The (100) surface of In2GaTe2Se [I4mm] (8.4 Å film) was studied in LDA (remark: doubtful: it includes the strain energy of another functional's geometry), where its surface energy equals 0.36 J/m².
Within MACE-MPA-0 (machine-learned potential), the point defect Cd_{Ni} in B2 NiAl [Pm3̄m] (substitution level 1/16) is found to have a substitution energy of 2.84 eV.
Within r2SCAN, C54 TiSi₂ [Fddd] is found to have an energy of formation of -0.53 eV per atom. In the lab, it shows a formation enthalpy of -170 kJ/mol (give or take 0.029, by high-temperature calorimetry).
As3 In7 P4 [R3m] was studied in r2SCAN+D3(BJ)-ATM, where its computed widest gap near the Fermi level equals 0.557 eV and its computed gap between filled and empty levels equals 0.557 eV.
Within r2SCAN, the copper oxide CuO [P4₂/mmc] is found to have a bulk modulus of 166 GPa.
Within PET-OMat-S (machine-learned potential), a neutral Ca interstitial in CaThI6 [R-3] (32-atom cell, from the pure elements) is found to have a defect formation energy of -0.85 eV.
Within HSE06, a (11-20) film of Co2Ni7 (about 8 Å thick ({211} on the underlying cubic axes)) is found to have a computed band gap of 0.00 eV.
the yttrium manganese carbide YMnC₂ [P6₃/mmc] was studied in r2SCAN, where its density of states within about 0.2 eV of the Fermi level equals 0.322 states/eV per atom, its spin polarisation near the Fermi level equals 23.19 % and its largest spin moment on one atom equals 2.807 μB.
The (11-20) surface of V2IrC [R3m] (4.2 Å film) was studied in r2SCAN, where its mean distance to the nearest neighbour equals 2.072 Å, its distance between the film's outermost nuclei equals 2.911 Å and its shortest distance between two atoms equals 1.941 Å.
The neutral point defect v_{S} (site 2 of 4) in Mg2 S4 Se1 Zn3 [Cm] (pure-element reservoirs, 30-atom supercell) was studied in PBEsol (remark: doubtful: it relaxed to a cell whose proportions differ from the given one's by over 8%), where its defect formation energy equals 3.76 eV.
the holmium silver telluride HoAgTe₂ [P4̄2₁m] was studied in HISS, where its largest spin moment on one atom equals 4.003 μB.
Within LDA, As1 Ba1 Sb1 Zn2 (100) [P4/nmm] (thickness t = 9.7 Å) (remark: doubtful) is found to have a density of states within about 0.2 eV of the Fermi level of 0.380 states/eV per atom.
Within HSE12s, the neutral point defect v_{N} (site 1 of 2) in hafnium niobium molybdenum nitride Hf₃NbMo₂N₆ [R3] (supercell of 48 atoms) is found to have a density of states within about 0.4 eV of the Fermi level of 0.231 states/eV per atom.
Within r2SCAN, the rubidium platinum sulfide Rb₂Pt₃S₄ [Fmmm] is found to have a computed smallest direct gap of 1.764 eV.
Be2 Hg8 S1 Se6 Te3 [C2] was studied in B1WC (remark: doubtful: it includes the strain energy of another functional's geometry), where its energy of mixing from BeHg4Se3Te2 and BeHg4Se3S2 in the Imm2 structure equals 8.544 meV/atom.
Within HSE06+D3, a 2D sheet of calcium indium sulfide Ca₂In₂S₅ [P3̄m1] (2 monolayers) is found to have a computed smallest direct gap of 1.766 eV and a hole mass (harmonic mean over directions) of 0.518 m_e.
ordered W₀.₅Mo₀.₅ (010) [Amm2] (thickness t = 4.4 Å) was studied in PBEsol, where its work function equals 4.56 eV.
ordered Cd₀.₃₇₅Hg₀.₆₂₅Se [Pm] was studied in r2SCAN, where its lattice constant a equals 7.548 Å, its lattice constant b equals 4.362 Å and its lattice constant c equals 14.46 Å.
Within rev-vdW-DF2, Pb substituting for Mo (next to 8 Mo) in W3Mo5 [Im-3m] (1 in 20) (remark: doubtful: it includes the strain energy of another functional's geometry) is found to have a substitution energy of 2.29 eV.
Within PBEsol, Ge1 Se1 Sn1 Te1 [Cm] (remark: doubtful: the gap is so narrow that the bands may be inverted) is found to have a hole mass (harmonic mean over directions) of 0.302 m_e.
Within r2SCAN+SOC, a neutral Pt-on-Au antisite in PtPd3Au2 [P4/mmm] (24-atom cell, from the pure elements) is found to have a defect formation energy of 0.23 eV.
Pb2SSe [Cmmm] was studied in revPBE0, where its computed widest gap near the Fermi level equals 1.540 eV and its computed gap between filled and empty levels equals 1.540 eV. Measurements on PbS0.5Se0.5 (alloy, Fm-3m) find a band gap of 0.33 eV (300 K).
Within MS-B86bl, the (11-20) surface of Hf2ZrNbN4 [R-3m] (6.3 Å film) is found to have a density of states within about 0.2 eV of the Fermi level of 0.483 states/eV per atom.
The (110) surface of MgYAuCu [F-43m] (9.5 Å film) was studied in mBEEF, where its density of states within about 0.2 eV of the Fermi level equals 0.723 states/eV per atom.